DFT results

Experiment gives TaSe2 (P63/mmc) a work function of 5.5 eV (film, 4 layers, in-situ ultraviolet photoemission). An atomically thin sheet of TaSe$_{2}$ [P6$_{3}$/mmc, hexagonal] (4L) was studied in optB88-vdW, where its work function φ equals 5.61 eV.
A Ti-for-Ga substitution in ordered In$_{1.5}$Ga$_{0.5}$O$_{3}$ [R3, rhombohedral] (substituted fraction x = 1/4) was studied in PBE, where its unit-cell parameter a equals 5.476 angstrom, its c-axis lattice parameter equals 14.51 angstrom, its avg. dopant–NN distance (6 neighbors) equals 2.022 angstrom and its ΔV$_{atom}$/V$_{atom}$ equals 1.241 %.
Within PBEsol, the (111) surface of L12 Pd3Fe [Pm-3m] (4.4 Å film) (remark: doubtful) is found to have a DOS near E$_{F}$ (about ±0.2 eV) of 0.999 states/eV per atom and a spin polarization around the Fermi energy of -58.61 %.
In experiments on GaSe (P63/mmc), the band gap is 2.3 eV (film, 3 layers, 77 K, scanning tunnelling spectroscopy). Within r2SCAN+D3(BJ), an atomically thin sheet of beta-GaSe (1L) is found to have a computed bandgap energy of 2.59 eV.
Within PBEsol, a neutral As vacancy (site 1 of 3) in In$_{2}$Ga$_{4}$PAs$_{5}$ [Pmm2, orthorhombic] (simulation box of 24 atoms) (remark: doubtful) is found to have a total magnetic moment per cell of 0.420 Bohr magnetons and a maximum spin magnetic moment on a single atom of 0.045 Bohr magnetons.
Within PBE, MnFeNi [P3m1] (remark: doubtful: it includes the strain energy of another functional's geometry) is found to have an E$_{f}$ of 0.09 eV per atom.
Within PBEsol, a (110)-oriented surface of half-Heusler ScPdSb (film thickness 8.9 Å) is found to have an ionization potential (IP) of 3.88 eV.
ScGaO3 [R32] was studied in r²SCAN (remark: doubtful), where its reciprocal of the direction-averaged inverse hole effective mass equals 1.419 mₑ.
HgGeNAs [P3m1] was studied in PBE, where its atomic volume equals 20.7 Å³/atom.
Within PBE, ZnSeO$_{4}$ [P2/c, monoclinic] is found to have an atomic volume of 10.6 Å³/atom.
C15b CaMgNi$_{4}$ was studied in PBE, where its DOS near E$_{F}$ (about ±0.4 eV) equals 0.901 states/eV per atom.
Within r²SCAN, Se substituting for P in Pd5InP [P4/mmm] (1 in 4) is found to have a unit-cell parameter a of 3.984 angstrom, a c-axis lattice parameter of 6.973 angstrom, an avg. dopant–NN distance (8 neighbors) of 2.510 angstrom and a ΔV$_{atom}$/V$_{atom}$ of 1.589 %.